Simulation summary

## Ni$_{2}$MnIn (space group No. 225), -0.8% equibiaxial strain in (001)
PBE results
density: 8.625 g/cc
mean distance to the closest neighbouring atom: 2.619 Å
smallest first-neighbour distance of indium: 2.619 Å
maximum first-shell bond length around indium: 2.619 Å
out-of-plane strain ε$_{⊥}$ for the (001) orientation: 1.448 %

## rutile titanium dioxide, -1.5% equibiaxial strain in (001)
PBE results
cell parameter a: 4.576 Å
lattice constant c: 2.995 Å
density: 4.229 g/cc
mean distance to the closest neighbouring atom: 1.961 Å
smallest first-neighbour distance of oxygen: 1.961 Å
maximum first-shell bond length around oxygen: 1.970 Å
measured: unstrained TiO2 (P42/mnm): a = 4.59, c = 2.96 Å (powder, X-ray diffraction); unstrained TiO2 (rutile, P42/mnm): density 4.23 g/cm³ (from specific gravity)

## ordered Hf$_{0.4}$Zr$_{0.6}$O$_{2}$ (space group No. 166)
TPSS results
electron effective mass: 0.88 m0

## Hg$_{3}$AsSe$_{4}$I (space group No. 186), +3.38% shear, axes [1$\bar{1}$00] and [11$\bar{2}$0]
HSE06@PBE results
calculated band gap: 1.86 eV
measured: unstrained Hg3AsSe4I (P63mc): band gap 2.13 eV (optical absorption)

## TiNb$_{2}$Mo$_{5}$ (space group No. 8)
MACE-MPA-0 (machine-learned potential) results
lowest ω$_{opt}$(Γ) (< 0 if imaginary): 153.4 1/cm

## Ga$_{2}$AlPAs$_{2}$ (space group No. 5)
MACE-MPA-0 (machine-learned potential) results
remark: without LO-TO splitting
highest Γ-point phonon frequency: 390 1/cm

## ordered In$_{0.75}$Ga$_{0.25}$P$_{0.75}$As$_{0.25}$ (space group No. 25), -2.4% equibiaxial strain in (001)
HSE06@PBE results
calculated lowest direct bandgap: 1.190 eV

## TaP (space group P-6m2), on the lattice of MoP
PBE results
DOS(E$_{F}$): 0.147 states/eV per atom